compound	space group	method	average volume per atom [Å^3/atom]	observed
indium gallium aluminum antimonide (InGaAlSb3)	Imm2, orthorhombic	PBEsol	30.8	-
barium titanium niobium oxide (Ba2TiNbO6)	P4/mmm, tetragonal	MACE-MPA-0 (machine-learned potential)	13.8	-
NbC	I4/mmm	PBEsol	11.0	NbC (Fm-3m): volume 11.16 Å³/atom (diffraction)
indium gold antimonide (InAuSb2)	P3m1, trigonal	PET-OMat-S (machine-learned potential)	33.1	-
hexagonal ZrO	P-62m	MACE-MPA-0 (machine-learned potential)	13.1	ZrO (Fm-3m): volume 12.33 Å³/atom (diffraction)
HfVO4	Pc	r2SCAN	10.5	-
BeZn2SSe2	P3m1	r2SCAN	19.9	-
CaF2-type cobalt disilicide	-	PBEsol	12.5	volume 12.87 Å³/atom (diffraction)
cobalt magnesium oxide (CoMg4O5)	Immm, orthorhombic	rigid-ion Morse (force field)	9.5	-
strontium hafnium ruthenium oxide (Sr2HfRuO6)	I4/m, tetragonal	PBE+rVV10L	13.0	-
cerussite (lead carbonate)	-	MACE-MPA-0 (machine-learned potential)	14.4	volume 13.54 Å³/atom (diffraction)
2H-gallium(II) sulfide	-	PET-OMAD-S+D3(BJ) (machine-learned potential)	20.2	volume 21.57 Å³/atom (diffraction)